Simulation summary

* Zr3VMoC5 in Cm: r²SCAN+SOC (remark: doubtful: it includes the strain energy of another functional's geometry) formation energy per atom -0.66 eV per atom
* Nb2SeS in Cm, -1% (001) biaxial strain: r2SCAN lattice parameter a 6.659 Å, b 6.739 Å, lattice parameter c 12.28 Å, ρ 7.433 g/cm³, mean nearest-neighbor separation 2.535 Å, shortest Se–X distance (X in the first shell) 2.544 Å
* MgCdSc3Ag in I4/mmm, +2% biaxial strain in the (110) plane: PBEsol DOS near E_F (about ±0.4 eV) 1.037 states/eV per atom, E_strain 5.103 meV atom⁻¹, mean in-plane stress (negative in compression) 1.826 GPa
* alpha-O: BEEF-vdW (remark: doubtful: it relaxed to a cell whose proportions differ from the given one's by over 8%) net magnetization 1.00 Bohr magnetons per atom
* Hf4AlC2As in P-6m2: r2SCAN ρ 10.80 g/cm³, mean nearest-neighbor separation 2.431 Å, lattice parameter a 3.338 Å, lattice parameter c 13.38 Å, ⟨d⟩ from the Al site to its 12 NNs 3.168 Å
* LuAgMo2O8 in P-3m1, at 5 GPa: PBEsol average volume per atom 15.0 Å³/atom
* SbPOCl8 in Pnma, at 1.5 GPa: r²SCAN+D3(BJ) average volume per atom 23.8 Å³/atom [measured: SbPOCl8 (Pnma) at ambient pressure: volume = 26.86 Å³/atom (diffraction)]
* C16H6Cl2N4 in P21/c, at 1.5 GPa: HSE06+D3(BJ) m_e* 2.01 m_0
* Lu2Pd3ZnSi4 in P-4m2: LDA (remark: doubtful) DOS near E_F (about ±0.2 eV) 0.308 states/eV per atom
* Lu3Co2Zn in P4/mmm: r2SCAN bulk modulus B_0 82 GPa
* C4H16Cl4FeN2 in P21/c, at 1 GPa: r²SCAN+D3(BJ) average volume per atom 10.3 Å³/atom [measured: C4H16Cl4FeN2 (P21/c) at ambient pressure: volume = 11.92 Å³/atom (173 K, diffraction)]
* MoMnIrGe in F-43m: PBEsol (remark: doubtful) computed electronic band gap 0.00 eV